## hexagonal MnSn [P6₃/mmc]
r2SCAN meta-GGA results
atomic volume: 20.8 Å³ per atom

## rhombohedral LiNbTeO₆ [R3]
r2SCAN meta-GGA results
atomic volume: 11.3 Å³ per atom

## monoclinic KSbS₂ [C2/c]
HSE06 hybrid DFT results
atomic volume: 30.4 Å³ per atom

## beta-sodium gallate
r2SCAN+rVV10 results
atomic volume: 12.9 Å³ per atom
observed: volume = 13.12 Å³/atom (diffraction)

## tetragonal AgMg₂AlTe₄ [I-42m]
r2SCAN+rVV10 results
atomic volume: 31.8 Å³ per atom

## tetragonal ZnInS₂Cl [I-4]
HSE06 hybrid DFT results
atomic volume: 25.4 Å³ per atom

## trigonal GdCu₁₈In₉Ga₈O₃₆ [P-3m1]
r2SCAN meta-GGA results
atomic volume: 12.5 Å³ per atom

## cubic Hf₅Re₁₂Os₁₂ [I-43m]
r2SCAN meta-GGA results
atomic volume: 15.5 Å³ per atom

## monoclinic Ta₄O₉ [C2/c]
HSE06 hybrid DFT results
atomic volume: 11.9 Å³ per atom

## tetragonal SrCaAlTaO₆ [I-4]
r2SCAN meta-GGA results
atomic volume: 11.5 Å³ per atom

## orthorhombic Cu₂SiS₃ [Cmc2₁]
r2SCAN meta-GGA results
atomic volume: 17.5 Å³ per atom

## rhombohedral Sc₂Te₃ (scandium(III) telluride) [R-3m]
r2SCAN meta-GGA results
atomic volume: 31.1 Å³ per atom
observed: Sc2Te3 (Fddd): volume = 29.41 Å³/atom (298 K, diffraction)

## MoSi2 [Pnma]
r2SCAN meta-GGA results
atomic volume: 14.1 Å³ per atom
observed: MoSi2 (I4/mmm): volume = 13.42 Å³/atom (diffraction)

## monoclinic Al₃BO₆ [P2₁/m]
r2SCAN meta-GGA results
atomic volume: 10.2 Å³ per atom

## rhombohedral K₅TlBi₄Se₂S₈ [R-3m]
r2SCAN+rVV10 results
atomic volume: 27.1 Å³ per atom

## paramontroseite vanadium dioxide [Pnma]
r2SCAN+U results
atomic volume: 10.7 Å³ per atom
observed: volume = 11.21 Å³/atom (diffraction)